Simulation summary

We ran PBE on ordered In0.75Ga0.25Te0.875S0.125 in Amm2 (uniaxial strain ε = +1% along [100]) and found that its cell volume per atom is 31.9 A^3/atom.
When MgCo16Al12 in I-43m is calculated with PBE, the largest local magnetic moment (spin contribution) is 1.410 Bohr magnetons.
When α-quartz silica in P3_121 ((0001) biaxial strain, ε = +0.75%) is calculated with PET-OMAD-S (machine-learned potential), the strain energy per atom is 0.363 meV per atom and the average in-plane stress (σ_xx + σ_yy)/2 (tensile > 0) is 0.607 GPa.
When CoPt2Ni9 in P4/mmm is calculated with WC, the net magnetic moment μ is 0.69 μB per atom.
We ran SevenNet-0 (machine-learned potential) on 2H-AgCoO2 in P63/mmc (remark: without LO-TO splitting) and found that its highest Γ-point phonon frequency is 528 cm^-1.
When Zr2TiMoSi8 in P2 is calculated with PET-OMat-S (machine-learned potential), the polycrystalline shear modulus in the Voigt-Reuss-Hill approximation is 101.2 GPa and the Young's modulus (Voigt–Reuss–Hill average) is 245.1 GPa.
In the lab, Ta (P-421m) shows a volume of 18.41 Å³/atom (diffraction). When hcp tantalum is calculated with EAM (force field) (remark: doubtful: it relaxed to a cell whose proportions differ from the given one's by over 8%), the cell volume per atom is 17.7 A^3/atom.
When InAl3O6 in R3 is calculated with PBEsol, the directionally averaged hole effective mass (harmonic mean) is 2.117 mₑ.
We ran PBE on ordered Ga0.5Al0.5 in P-3m1 ((0001) biaxial strain, ε = +2.4%) and found that its lattice strain Δd/d_0 of the (0001) planes is -1.987 %.
We ran PW91 on tantalum pentoxide (Ta2O5) in Pmm2 ((001) biaxial strain, ε = +3.6%) and found that its electron effective mass is 0.54 mₑ.
When gallium bismuthide (GaBi) in P4/nmm (in the unit cell of InBi) is calculated with PBEsol, the average nearest-neighbor distance ⟨d_NN⟩ is 3.002 Å and the average nearest-neighbor distance at the 12-coordinate Ga site is 3.484 Å.
When ZrSi3C2Ge2 in R3m (under an applied pressure of 10 GPa) is calculated with LAK (remark: doubtful), the N(E) within ~0.2 eV of E_F is 0.300 states/eV per atom.
Experimentally, unstrained GeO2 (P42/mnm) has a volume of 9.26 Å³/atom (diffraction). We ran PET-MAD-S 1.6 (machine-learned potential) on germanium dioxide (GeO2) in C222_1 ((001) biaxial strain, ε = +2%) and found that its cell volume per atom is 16.7 A^3/atom.
When YSc2Al3N6 in C2/m ((001) biaxial strain, ε = +2%) is calculated with LDA, the computed energy band gap is 0.87 eV.
When ordered OsGe0.25Si0.75 in R3 ((11-20) biaxial strain, ε = -3%) is calculated with MACE-MPA-0 (machine-learned potential), the cell volume per atom is 13.4 A^3/atom.
When Cd2Mn3O5 in I4/mmm is calculated with MACE-MPA-0 (machine-learned potential), the polycrystalline shear modulus in the Voigt-Reuss-Hill approximation is 53.30 GPa, the Young's modulus (Voigt–Reuss–Hill average) is 143.2 GPa, the C11 is 238.3 GPa, the C12 is 107.0 GPa, the C13 is 122.2 GPa and the C33 is 196.7 GPa.
When CrFeZnGa in P4mm is calculated with PBE, the D(E_F) is 0.465 states/eV per atom, the average v_F is 2.637 10⁵ m/s, the electron spin polarization in an energy window around E_F is -30.32 % and the largest local magnetic moment (spin contribution) is 2.757 Bohr magnetons.
We ran PBEsol on niccolite (nickel arsenide) ((10-10) biaxial strain, ε = +2%) (remark: without LO-TO splitting) and found that its highest Γ-point phonon frequency is 270 cm^-1.
We ran LDA on Cd6S2Se3Te in P3m1 and found that its unit-cell edge length a is 4.231 Å, its cell parameter along the c axis is 20.81 Å, its volumetric mass density is 5.678 g/cm^3 and its average nearest-neighbor distance ⟨d_NN⟩ is 2.562 Å.
We ran PET-OMat-S (machine-learned potential) on LaNiGa2 in Cmmm (+2.4% uniaxial strain along [010]) and found that its strain energy per atom is 3.809 meV per atom and its uniaxial stress (tension positive) is 2.499 GPa.
We ran PBEsol on Ga6PAs3Sb2 in Cm and found that its cell volume per atom is 20.2 A^3/atom.
When a 2D sheet of TaSnSe4 (uniaxial strain ε_xx = +1.5%, x ∥ shortest lattice vector) is calculated with PBE, the vacuum work function is 5.23 eV.
We ran PBEsol on Li5AgO2S in P4/mmm (uniaxial strain ε = -0.75% along [100]) and found that its cell parameter along the c axis is 8.138 Å, its volumetric mass density is 2.970 g/cm^3, its average nearest-neighbor distance ⟨d_NN⟩ is 2.008 Å, its shortest Li–neighbor distance in the first coordination shell is 1.906 Å, its maximum distance from Li to its first-shell neighbors is 2.046 Å and its mean transverse strain ε_trans is 0.124 %.
When TlInV2O6 in R-3 (R-3 order with 100% unlike pairs) is calculated with PET-OMat-S (machine-learned potential), the polycrystalline shear modulus in the Voigt-Reuss-Hill approximation is 8.06 GPa, the Young's modulus (Voigt–Reuss–Hill average) is 17.66 GPa, the highest Γ-point phonon frequency of the simulation cell is 920.8 cm^-1 and the ΔE vs. R3 order is 11.65 meV per atom.
When Ga5AlP6 in Cm (applied [001]–[010] shear of +0.75%) is calculated with GLLB-SC, the directionally averaged hole effective mass (harmonic mean) is 0.255 mₑ.
As measured, K2NaAlF6 (Fm-3m) has a refractive index of 1.376 (at 589 nm). When K2NaAlF6 in Fm-3m is calculated with PBEsol, the lowest zone-center optical phonon frequency (negative if imaginary) is 39.62 cm^-1, the ε_∞ (isotropic average) is 2.024, the n_avg (long-wavelength limit, mean over directions) is 1.423 and the birefringence n_∥ − n_⊥ relative to the optic axis is 0.000.
We ran r2SCAN on SrCaTiSnO6 in Pmm2 (remark: doubtful) and found that its directionally averaged hole effective mass (harmonic mean) is 1.246 mₑ.
We ran PBEsol on L10 PdZn in P4/mmm (remark: without LO-TO splitting) and found that its highest Γ-point phonon frequency is 215 cm^-1.
Experimentally, PbS0.5Se0.5 (alloy, Fm-3m) has a band gap of 0.33 eV (300 K). When ordered PbS0.5Se0.5 in P4mm is calculated with GW (G₀W₀@PBE), the computed energy band gap is 0.46 eV.
We ran LDA on Pb2TiSnO6 in Pmm2 (+1.5% biaxial strain in the (001) plane) and found that its cell volume per atom is 12.9 A^3/atom.
We ran PET-OMat-S (machine-learned potential) on MnFe2CoPd2 in P2/m and found that its enthalpy of formation is -0.02 eV per atom.
When Cd6S5Se in P3m1 is calculated with Stillinger-Weber (force field), the polycrystalline shear modulus in the Voigt-Reuss-Hill approximation is 39.60 GPa, the Young's modulus (Voigt–Reuss–Hill average) is 97.31 GPa, the C11 is 114.6 GPa, the C12 is 34.52 GPa, the C13 is 30.09 GPa and the C33 is 119.1 GPa.